First-principles data

HSE06@PBE gives Al2SeS (space group P-6m2, No. 187) (+0.75% biaxial strain in the (0001) plane) a computed band gap of 1.94 eV.

HSE03 predicts that Zn2BVO6 (space group R3, No. 146) has a computed band gap of 3.58 eV.

PBE predicts that a nanosheet of titanium(III) bromide (-0.75% uniaxial strain along a shortest lattice vector) has a computed band gap of 0.00 eV.

Experimentally, unstrained WMoS4 (alloy, P63/mmc) has a band gap of 1.4 eV (photoluminescence at ambient conditions). PBE0@PBE gives WMoS4 (space group P-3m1, No. 164) (-3% biaxial strain in the (0001) plane, other dimensions held) a computed band gap of 1.94 eV.

PBE predicts that Ba3ZrTi2O9 (space group P-3m1) (+4.5% shear strain between [0001] and [1-100]) has a computed band gap of 2.06 eV.

As measured, unstrained InF3 (R-3c) has a band gap of 8.2 eV. HSE06@PBE gives indium trifluoride (space group Pm-3m, No. 221) (-3.6% biaxial strain in the (001) plane) a computed band gap of 6.34 eV.

HSE06@PBE gives Hf2N2O (space group I4/mmm, No. 139) a computed band gap of 3.12 eV.

optB88-vdW predicts that In3GaSe3S (space group P3m1) (+2.25% shear strain between [1-100] and [0001]) has a computed band gap of 0.50 eV.

As measured, BiOF (P4/nmm) has an optical gap of 3.67 eV (from a Tauc plot for an indirect gap, at an unstated temperature, by diffuse reflectance, on a powder). GW (G₀W₀@PBE) gives BiOF (space group R-3m) (-3.6% biaxial strain in the (0001) plane) a computed band gap of 3.94 eV.

PBE predicts that ZrPb3C4 (space group Pm, No. 6) (at 3 GPa) has a computed band gap of 0.00 eV.

In the lab, unstrained Ba2ZrTiO6 (alloy, Pm-3m) shows a band gap of 3.3 eV (diffuse reflectance). HSE06 gives Ba2ZrTiO6 (space group P4/mmm) (+1.2% uniaxial strain along [110]) a computed band gap of 3.14 eV.

Measurements on unstrained MoP2 (orthorhombic Cmc21) find a band gap of 0 eV (metallic, no gap). PBEsol predicts that MoP2 (space group Cmc21) (+3% shear strain between [100] and [010]) has a computed band gap of 0.00 eV.

PBE+D3(BJ) gives Mg2ZnCl6 (space group C2/m) a computed band gap of 4.59 eV.

LAK predicts that HfZrS4 (space group I-4m2, No. 119) has a computed band gap of 1.12 eV.

HSE06@PBE predicts that Sr2HfZrO6 (space group P4/mmm, No. 123) (at 6 GPa) has a computed band gap of 5.45 eV.

non-SCC DFTB+LJ (tight binding) gives C5Si (space group P3m1, No. 156) (+1.5% biaxial strain in the (0001) plane, other dimensions held) a computed band gap of 4.59 eV.